## La<sub>2</sub>S<sub>3</sub> (space group C2/m)
HSE06 results
formation energy: -2.34 eV atom⁻¹
lab value: La2.667S4 (alloy, I-43d): formation enthalpy = -1573 kJ/mol (experimental value quoted from earlier thermochemical work)

## Cu<sub>4</sub>CoSi<sub>2</sub>S<sub>7</sub> (space group C2)
r²SCAN+rVV10 results
remark: not the ground state; doubtful: it includes the strain energy of another functional's geometry
formation energy: -0.62 eV atom⁻¹

## Sb2S2Te (space group R3m)
vdW-DF3-opt2 results
formation energy: -0.28 eV atom⁻¹

## HfTiMoNi (space group F-43m)
PBEsol results
formation energy: -0.25 eV atom⁻¹

## MgSbSe<sub>3</sub> (space group R-3)
SCAN+rVV10 results
remark: doubtful: it includes the strain energy of another functional's geometry
formation energy: -0.55 eV atom⁻¹

## Y<sub>7</sub>Pd<sub>2</sub>S<sub>2</sub> (space group Imm2)
HSE06 results
remark: doubtful: it includes the strain energy of another functional's geometry
formation energy: -1.15 eV atom⁻¹

## ordered Hf<sub>0.375</sub>Zr<sub>0.625</sub>N (space group P3m1)
LDA results
remark: doubtful: it includes the strain energy of another functional's geometry
formation energy: -2.16 eV atom⁻¹

## NbVC (space group C2/m)
HSE06 results
remark: doubtful: it includes the strain energy of another functional's geometry
formation energy: -0.55 eV atom⁻¹

## BiSe<sub>2</sub> (space group C2/m)
rMS-RPBEl results
remark: doubtful: it includes the strain energy of another functional's geometry
formation energy: -0.18 eV atom⁻¹

## HfW<sub>3</sub>C<sub>4</sub> (space group C2/m)
r2SCAN results
formation energy: -0.17 eV atom⁻¹

## Hf<sub>2</sub>TaNbO<sub>8</sub> (space group Cmm2)
HSE06 results
remark: doubtful: it includes the strain energy of another functional's geometry
formation energy: -3.01 eV atom⁻¹

## MnAu<sub>2</sub>Ag (space group I-4m2)
PBEsol results
formation energy: 0.00 eV atom⁻¹

## Li<sub>2</sub>BeGeSe<sub>4</sub> (space group I-4)
PBEsol results
formation energy: -0.79 eV atom⁻¹

## Ni<sub>2</sub>ZnAl<sub>2</sub> (space group P4/mbm)
LDA results
remark: doubtful: it includes the strain energy of another functional's geometry
formation energy: -0.48 eV atom⁻¹

## SnPb3HgSe5 (space group Cm)
r2SCAN results
formation energy: -0.50 eV atom⁻¹

## PbSnTeS (space group Pmmm)
r2SCAN results
formation energy: -0.37 eV atom⁻¹

## MgTi<sub>2</sub>Nb (space group P4/mmm)
r²SCAN+SOC results
formation energy: 0.09 eV atom⁻¹

## In<sub>3</sub>Ga<sub>3</sub>P<sub>2</sub>As<sub>4</sub> (space group C222)
r2SCAN results
formation energy: -0.40 eV atom⁻¹

## ordered CdS<sub>0.25</sub>Te<sub>0.75</sub> (space group Pmn2<sub>1</sub>)
SOGGA results
remark: doubtful: it includes the strain energy of another functional's geometry
formation energy: -0.37 eV atom⁻¹

## LaIrGe (space group P63/mmc)
PBEsol results
formation energy: -0.80 eV atom⁻¹

## ScCu2Si (space group Cmcm)
r2SCAN results
formation energy: -0.48 eV atom⁻¹

## Ba<sub>2</sub>CaRuFe<sub>2</sub>O<sub>9</sub> (space group P-3m1)
PBEsol results
formation energy: -1.97 eV atom⁻¹

## Cd5STe4 (space group C2/m)
rMS-RPBEl results
remark: doubtful: it includes the strain energy of another functional's geometry
formation energy: -0.28 eV atom⁻¹

## Nb<sub>2</sub>Mo<sub>2</sub>S<sub>3</sub>Se<sub>5</sub> (space group Cm), two-dimensional (2D) nanosheet, 1 layer thick
r²SCAN+rVV10 results
formation energy: -0.91 eV atom⁻¹

## Ti<sub>3</sub>RhPt<sub>2</sub> (space group P4/mmm)
PET-OMAD-S (machine-learned potential) results
formation energy: -0.85 eV atom⁻¹

## Ca<sub>3</sub>PtAl<sub>3</sub>Sn<sub>2</sub> (space group P-62m)
PBEsol results
formation energy: -0.70 eV atom⁻¹

## Cs2PtH4 (space group P42/mnm)
HSE06 results
formation energy: -0.48 eV atom⁻¹

## Ta<sub>4</sub>Ru<sub>5</sub>Zn (space group P4/mmm)
r²SCAN+SOC results
remark: doubtful: it includes the strain energy of another functional's geometry
formation energy: -0.42 eV atom⁻¹

## Rb<sub>2</sub>MnHgCl<sub>6</sub> (space group R-3)
r2SCAN results
remark: not the ground state
formation energy: -1.65 eV atom⁻¹

## CaPd<sub>2</sub>NiGa<sub>4</sub> (space group R-3m)
PBEsol results
formation energy: -0.56 eV atom⁻¹

## Sr<sub>4</sub>PSbI<sub>2</sub> (space group P2/m)
WC results
remark: doubtful: it includes the strain energy of another functional's geometry
formation energy: -1.47 eV atom⁻¹

## CdZn<sub>3</sub>Se<sub>2</sub>Te<sub>2</sub> (space group P3m1)
LDA results
remark: doubtful: it includes the strain energy of another functional's geometry
formation energy: -0.46 eV atom⁻¹